Computed values

The neutral O(i) defect in rhombohedral BaCu [R-3m, rhombohedral] (28-atom host supercell, Ba-rich regime) was studied in r2SCAN, where its E_f equals -4.71 eV.
Within PBEsol, half-Heusler LuPdBi is found to have a lattice constant a of 6.560 Å, a density ρ of 11.54 g/cm³, an average nearest-neighbour interatomic distance of 2.841 Å and an average distance between Lu and its 4 nearest neighbours of 2.841 Å. When it is measured, a = 6.566 Å (half-Heusler (MgAgAs type), powder, X-ray diffraction).
Na substituting for Au in β-Ti3Au [Pm-3n] (1 in 8) was studied in GAM (remark: doubtful: it includes the strain energy of another functional's geometry), where its energy of substitution equals 3.88 eV.
The neutral V(Sb) defect (site 3 of 5) in monoclinic Al6AsSb5 [Cm, monoclinic] (calculated in a cell of 48 atoms) was studied in HSE06, where its computed largest gap near E_F equals 0.554 eV and its computed HOMO-LUMO energy gap ΔE_HL equals 0.000 eV.
A slab model of the (001) surface of RuFeIr3 (slab thickness of about 10 Å, surface indexed in the ordered cell) was studied in PBEsol, where its E_vac − E_F equals 5.32 eV.
Within r2SCAN, tetragonal Ti4RuAg [P4/mmm, tetragonal] is found to have a lattice constant a of 3.027 Å, a length of lattice vector c of 10.61 Å, a density ρ of 6.839 g/cm³, an average nearest-neighbour interatomic distance of 2.736 Å and a shortest interatomic contact of 2.636 Å.
Within vdW-DF3-opt2, Zn substituting for In (site 2 of 4) in InGaN2 [Cm] (1 in 8) (remark: doubtful: it includes the strain energy of another functional's geometry) is found to have an energy of substitution of 1.06 eV.
The La(Y) defect in orthorhombic Y2Pd4InGe3 [C222, orthorhombic] (site fraction 1/6) was studied in r2SCAN, where its energy of substitution equals -0.20 eV.
Ag substituting for Fe in Fe3Ge [Pm-3m] (1 in 24) was studied in PBEsol, where its lattice constant a equals 3.603 Å, its average bond length at the dopant site (12 nearest neighbors) equals 2.619 Å and its ΔV_atom/V_atom equals 1.579 %.
tetragonal YSc7N8 [P4/mmm, tetragonal] was studied in HSE06, where its computed largest gap near E_F equals 0.879 eV and its computed HOMO-LUMO energy gap ΔE_HL equals 0.879 eV.
Within MACE-MPA-0 (machine-learned potential), orthorhombic LaYAl2O6 [Imm2, orthorhombic] is found to have a polycrystalline shear wave velocity of 4.320 km/s and a Debye temperature Θ_D from the average sound velocity of 645.7 K.
Within HSE06, the neutral Ca(Zn) defect in trigonal SrCaZn2Si2 [P-3m1, trigonal] (calculated in a cell of 24 atoms) (remark: doubtful: the average over energy may be far from the value at the Fermi level itself, and can even change the other way) is found to have a density of states within about 0.4 eV of the Fermi energy of 0.176 states/eV per atom.
Within PBEsol, SrMg2P2O8 [P-3] is found to have a Voigt–Reuss–Hill shear modulus of 27.42 GPa, a Young's modulus (Voigt–Reuss–Hill average) of 73.72 GPa, a single-crystal elastic constant C11 of 120.4 GPa, a single-crystal elastic constant C12 of 58.47 GPa and a single-crystal elastic constant C13 of 59.28 GPa.
Within mBEEF, a (100)-oriented surface of orthorhombic BaMgY2O5 [Immm, orthorhombic] (d_slab = 5.6 Å) is found to have a computed electronic band gap of 2.29 eV.
Within PBEsol, ScPd14Zn [P4/mmm] is found to have a density of states within about 0.4 eV of the Fermi energy of 1.119 states/eV per atom.
Within r2SCAN, a (100)-oriented surface of tetragonal WRu4Al3 [I4/mmm, tetragonal] (d_slab = 8.5 Å) is found to have an average nearest-neighbour interatomic distance of 2.541 Å, a slab thickness between the outermost nuclei of 6.487 Å and a shortest interatomic contact of 2.495 Å.